{"formula": "Zn3STe2(11-20) surface", "sg": "P3m1", "case": "8.3 Å film", "xc": "rSCAN", "electron affinity χ [eV]": 3.40}
{"formula": "YScIn2N4", "sg": "C2/m", "xc": "PBE", "remark": "without LO-TO splitting", "top zone-centre optical mode [cm-1]": 560}
{"formula": "rocksalt YS", "case": "neutral nitrogen interstitial, 32-atom cell", "xc": "PBE", "largest atomic shift in the host crystal [angstrom]": 0.365}
{"formula": "HgTe", "case": "(110)-oriented film, about 12 Å thick", "xc": "PBEsol", "electron affinity χ [eV]": 4.45}
{"formula": "MoSTe", "sg": "P-3m1", "case": "bromine substituting for sulfur, 1 in 8", "xc": "PBE+D3(BJ)", "ΔE_sub [eV]": 0.98}
{"formula": "CdMnTe2", "sg": "P-3m1", "case": "(11-20) surface, 4.2 Å film", "xc": "PBE", "calculated bandgap energy [eV]": 0.46, "experiment": "bulk CdMnTe2 (alloy, F-43m): band gap 2.1 eV (293 K, optical absorption edge)"}
{"formula": "ordered GaSe0.25S0.75", "sg": "Cm", "xc": "PBE+D3(BJ)", "volume [Å³/atom]": 22.5}
{"formula": "TiIr2Al", "sg": "P4/mmm", "case": "neutral Ir vacancy, 32-atom cell", "xc": "PBE", "average DOS within approximately ±0.4 eV of the Fermi level [states/eV per atom]": 0.431}
{"formula": "ordered Ta0.4Nb0.6N(100) surface", "sg": "C2", "case": "5.2 Å film", "xc": "PBE", "electron affinity χ [eV]": 3.21}
{"formula": "ordered W0.5Mo0.5S1.75Se0.25", "sg": "Pm", "case": "neutral sulfur vacancy (site 3 of 7), 24-atom cell", "xc": "PBE", "calculated gap between the highest occupied and lowest unoccupied levels [eV]": 0.069}
{"formula": "Hf2SiAs3", "sg": "P-4m2", "case": "zirconium substituting for hafnium, 25% Zr", "xc": "rSCAN", "average DOS within approximately ±0.4 eV of the Fermi level [states/eV per atom]": 0.283}
{"formula": "CuPt-ordered GaP0.5As0.5(11-20) surface", "case": "8.0 Å film", "xc": "GLLB-SC", "calculated bandgap energy [eV]": 2.15, "experiment": "bulk GaP0.5As0.5 (alloy, F-43m): band gap 2.05 eV"}